Calculated properties

1. Al3Sb3Zr10 (space group P-62m): SevenNet-l3i5 (machine-learned potential) V/N 21.9 Å³/atom
2. BaSb6Zr (space group C2/m), +2.4% isotropic strain within the (001) plane: PBE first-shell Sb bond distance (max.) 3.072 Å, strain along the (001) plane normal -2.632 %
3. Ge2LaRu2 (space group I4/mmm): PET-OMat-S (machine-learned potential) V/N 19.1 Å³/atom
4. HgCuAs (space group P4/nmm): PBEsol V/N 17.8 Å³/atom
5. FeSb2Sc3Y3 (space group Amm2): PET-OMat-S (machine-learned potential) bulk modulus B0 62 GPa
6. WMo3Se8 (space group Imm2), +1.6% biaxial strain in the (010) plane: GFN1-xTB (tight binding) (remark: doubtful) directionally averaged hole effective mass (harmonic mean) 1.629 m₀
7. Ta5Nb (space group P2/m), -1.2% uniaxial strain along [001]: PBEsol total density of states (TDOS) at EF 1.273 states/eV per atom, strain-induced change in total energy 1.641 meV/atom, uniaxial stress (+ tensile, − compressive) -2.373 GPa
8. AuC2N2Rb (space group R-3): SevenNet-0 (machine-learned potential) V/N 27.6 Å³/atom [experimental value: AuC2N2Rb (C2/c): volume = 22.07 Å³/atom (diffraction)]
9. BiCoO3 (space group R3c), +1% biaxial strain in the (0001) plane: MACE-MPA-0 (machine-learned potential) V/N 12.9 Å³/atom
10. AlB4Nb (space group Pmmm), +2.4% isotropic strain within the (100) plane: r2SCAN+rVV10 density of states within about 0.2 eV of the Fermi energy 0.206 states/eV per atom
11. CaCuP (space group P63/mmc), +1.5% biaxial strain in the (0001) plane: r2SCAN strain along the (0001) plane normal -1.063 %
12. AsGa2P (space group Cm), uniaxial [001] strain of +1%: revPBE+D3 effective mass of electrons 0.12 m₀
13. CdI6Pb2 (space group P3m1): LDA (remark: without LO-TO splitting) highest-frequency Γ mode without LO–TO splitting 141 cm-1
14. LaY3O6 (space group P3m1): PBE (remark: doubtful: it includes the strain energy of another functional's geometry) E_form -3.43 eV/atom
15. Cl5Nb (space group I4/m): r2SCAN+D3(BJ)-ATM V/N 26.5 Å³/atom [experimental value: Cl5Nb (C2/m): volume = 26.88 Å³/atom (diffraction)]
16. GeSiN2O (space group Cm), -1.2% uniaxial strain along [001]: PET-OMAD-S (machine-learned potential) V/N 12.7 Å³/atom